GGA-PBEsol predicts that monoclinic GeCu2O4 [C2/c] (-1.5% biaxial strain in the (110) plane) (remark: doubtful: it relaxed to a cell whose proportions differ from the given one's by over 8%) has a largest single-site spin moment (m_max) of 0.555 μ_B, an E(ε) − E(0) of 2.614 meV/atom and a mean in-plane stress σ_∥ (positive = tensile) of -2.244 GPa. As measured, GeCu2O4 (I41/amd) has an ordered moment of 0.89 μB (for Cu, roughly, at 2 K, by neutron diffraction, on a powder).
HSE gives thortveitite-type Sc2Si2O7 a calculated smallest direct gap of 6.640 eV.
rVV10 gives MoZrSeTe3 [P3m1] (+1.5% shear strain between [11-20] and [0001]) a calculated bandgap energy of 0.00 eV.
LDA gives TaCoSi [Pnma] a D(E) averaged from about 0.4 eV below to about 0.4 eV above E_F of 0.470 states/eV per atom.
rev-vdW-DF2 predicts that orthorhombic SnS [Imm2] (-2% uniaxial strain along [001]) has a distance from tin to the furthest atom in its first coordination sphere of 2.908 Å and a mean transverse strain ε_trans of 0.634 %.
WC gives trigonal ordered Sc0.5In0.5N [P3m1] (-2.4% uniaxial strain along [0001]) an electron effective mass of 0.19 m_0.
B3PW91 predicts that Bi2Si3O9 [P63/m] (+1.5% biaxial strain in the (10-10) plane, other dimensions held) has a calculated smallest direct gap of 5.449 eV.
HSE gives monoclinic FeAsP [P2/m] a calculated bandgap energy of 1.15 eV.
CHGNet 0.3.0 (machine-learned potential) gives TiMn4Al [F-43m] (-4.5% biaxial strain in the (111) plane, other dimensions held) an E(ε) − E(0) of 67.63 meV/atom and a mean in-plane stress σ_∥ (positive = tensile) of -22.48 GPa.
HSE12s predicts that trigonal RhAgNiAl5 [P3m1] (at 6 GPa) has a D(E) averaged from about 0.2 eV below to about 0.2 eV above E_F of 0.183 states/eV per atom.
GGA-PBEsol predicts that monoclinic CoPdAu2Sn4 [C2/m] (-0.8% biaxial strain in the (100) plane) has a D(E) averaged from about 0.2 eV below to about 0.2 eV above E_F of 0.520 states/eV per atom, an E(ε) − E(0) of 1.494 meV/atom and a mean in-plane stress σ_∥ (positive = tensile) of -1.464 GPa.
HSEsol gives tetragonal CsSrBi [P4/nmm] (at 3 GPa) a calculated bandgap energy of 1.62 eV.
r2SCAN+SOC predicts that Ni5GaP [P4/mmm] has a D(E) averaged from about 0.2 eV below to about 0.2 eV above E_F of 0.171 states/eV per atom.
WC predicts that ZrNb3CrN5 [Imm2] has a net magnetization of 0.16 μB per atom.
r²SCAN gives monoclinic CsVAs2O7 [C2] (+4.5% biaxial strain in the (010) plane) a net magnetization of 0.18 μB per atom.
GGA-PBEsol gives cubic CoPt7 [Fm-3m] (+2% biaxial strain in the (001) plane) a mean in-plane stress σ_∥ (positive = tensile) of 5.520 GPa.
MACE-MPA-0 (machine-learned potential) predicts that cubic Ba3SnO5 [P-43m] (on the lattice of Ba3GeO5) has a bulk modulus of 88 GPa.
AM05 predicts that NbRu3O8 [C2/m] (at 20 GPa) has a volume of 9.9 Å^3/atom.
TASK gives tetragonal Rb2CuAuI6 [I4/mmm] an electron effective mass of 0.45 m_0.
PBE0-1/3 gives C4H7BrINTe2 [Cc] (+2% uniaxial strain along [001]) a calculated bandgap energy of 4.04 eV.
GGA-PBEsol gives Sr5Bi2OTe [P4/mmm] (at 4.5 GPa) a volume of 29.5 Å^3/atom.
GGA-PBEsol predicts that KBa2O6I [Fm-3m] has a density ρ of 5.618 g/cm3, a ⟨d_NN⟩ of 2.171 Å, a cell parameter a of 8.593 Å and an average nearest-neighbor distance at the 6-coordinate K site of 2.411 Å.
PET-OMat-S (machine-learned potential) predicts that cubic VGa12 [Im-3] has a modulus of rigidity (Hill average) of 16.20 GPa, a Hill-averaged Young's modulus of 44.38 GPa, an elastic modulus C11 of 73.91 GPa, an elastic modulus C12 of 48.14 GPa, an elastic modulus C44 of 18.88 GPa and a ν_H of 0.370.
GGA-PBEsol gives zinc-blende CdSe [F-43m] (+1.6% biaxial strain in the (110) plane) a volume of 28.5 Å^3/atom. Measurements on unstrained CdSe (P63mc) find a volume of 28.05 Å³/atom (diffraction).
rev-vdW-DF2 gives Bi4Se7S [Cm] (-0.8% uniaxial strain along [010]) a calculated smallest direct gap of 0.651 eV.
PBEsol+DMFT predicts that cubic Co7Cu [Fm-3m] has a maximum long-time d-shell magnetic moment in the paramagnetic phase of 0.797 μ_B, a highest instantaneous on-site magnetic moment of the d electrons of 1.604 μ_B and a quasiparticle mass renormalization of 2.353.
GGA-PBEsol predicts that hexagonal LiB [P6_3/mmc] has a calculated bandgap energy of 0.00 eV.
GGA-PBEsol predicts that rhombohedral Mg2LaBiO6 [R3] has a Debye temperature from elastic constants of 429.8 K.
LDA predicts that rhombohedral SrAgCl6 [R-3m] (remark: doubtful: it relaxed to a cell whose proportions differ from the given one's by over 8%) has a D(E) averaged from about 0.2 eV below to about 0.2 eV above E_F of 0.357 states/eV per atom.
rVV10 predicts that trigonal ordered PtS1.5Te0.5 [P3m1] has a D(E) averaged from about 0.2 eV below to about 0.2 eV above E_F of 0.235 states/eV per atom, a modulus of rigidity (Hill average) of 31.06 GPa, a Hill-averaged Young's modulus of 77.71 GPa, an elastic modulus C11 of 164.4 GPa, an elastic modulus C12 of 52.44 GPa and an elastic modulus C13 of 35.06 GPa.
rev-vdW-DF2 gives HfNAt [Pmmn] a reciprocal of the direction-averaged inverse hole effective mass of 0.267 m_0, a modulus of rigidity (Hill average) of 27.67 GPa, a Hill-averaged Young's modulus of 67.78 GPa and a ν_H of 0.225.
GGA-PBEsol predicts that tetragonal Ba3SrNi2P2O12 [P-4m2] has a net magnetization of 0.30 μB per atom.